{"formula": "tantalum selenide (Ta2Se5)", "sg": "#65", "case": "at p = 0.5 GPa", "xc": "PBE", "volume [Å³ per atom]": 29}
{"formula": "yttrium scandium aluminum nitride (YSc2AlN4)", "sg": "#12", "xc": "PBEsol", "remark": "doubtful: the gap is so narrow that the bands may be inverted", "hole mass (harmonic mean over directions) [m_e]": 0.394}
{"formula": "cubic perovskite YAlO3", "sg": "Pm-3m", "xc": "HSE06@PBE", "calculated band gap [eV]": 4.7}
{"formula": "ZrSnAs2I2", "sg": "#10", "case": "biaxial ε∥ = +1%, (100) plane", "xc": "PBE+D3(BJ)", "density of states within about 0.2 eV of the Fermi level [states/eV per atom]": 0.608, "mean in-plane stress, positive in tension [GPa]": 0.362}
{"formula": "AsSb3Se3Te3", "sg": "Cm", "case": "at 2 GPa", "xc": "PBE+D3(BJ)", "longest distance from As to its first shell of neighbours [Å]": 2.681, "change in volume [%]": -6.025}
{"formula": "β-Si3N4", "sg": "P63/m", "xc": "PET-OMat-S (machine-learned potential)", "volume [Å³ per atom]": 11, "lab value": "volume = 10.39 Å³/atom (200 K, diffraction)"}
{"formula": "cadmium zinc phosphide (CdZn2P2)", "sg": "#111", "xc": "PBE+D3(BJ)", "remark": "doubtful: it includes the strain energy of another functional's geometry", "formation energy [eV per atom]": 0.1}
{"formula": "silver manganese tin sulfide (Ag2MnSnS4)", "sg": "#121", "xc": "MACE-MPA-0 (machine-learned potential)", "lowest optical phonon at the zone centre (negative if imaginary) [cm⁻¹]": 49.59}
{"formula": "WMoO6", "sg": "Amm2", "case": "+1.2% shear strain between [100] and [010]", "xc": "PBE", "energy relative to the unstrained cell [meV/atom]": 0.403, "shear stress [GPa]": 0.698}
{"formula": "TaNb2C3", "sg": "P-6m2", "xc": "PBE", "formation energy [eV per atom]": -0.2}
{"formula": "VCuBr2F", "sg": "P2/m", "case": "at 2.5 GPa", "xc": "r2SCAN", "magnetic moment [μB per atom]": 0.6}
{"formula": "RuPt2NiGe4", "sg": "Pm", "case": "-3% uniaxial strain along [010]", "xc": "PBEsol", "density of states within about 0.2 eV of the Fermi level [states/eV per atom]": 0.458, "energy relative to the unstrained cell [meV/atom]": 2.300, "uniaxial stress, positive in tension [GPa]": -1.078}
{"formula": "lithium sulfide (LiS)", "sg": "#194", "xc": "PBEsol", "density [g/cm³]": 2.048, "mean distance to the nearest neighbour [Å]": 2.355, "lattice constant a [Å]": 3.938, "lattice constant c [Å]": 9.421, "mean distance from the S site to its first shell of neighbours [Å]": 2.148}
{"formula": "lutetium scandium aluminum nitride (LuSc3AlN5)", "sg": "#160", "xc": "MACE-MPA-0 (machine-learned potential)", "remark": "without LO-TO splitting", "highest zone-center phonon [cm⁻¹]": 670}
{"formula": "In2Sc4N3Sb3", "sg": "P3m1", "case": "on the lattice of In2Al4N3Sb3", "xc": "LDA", "calculated band gap [eV]": 0.0}
{"formula": "Ta3Nb3C2N", "sg": "#143", "xc": "r2SCAN", "volume [Å³ per atom]": 14}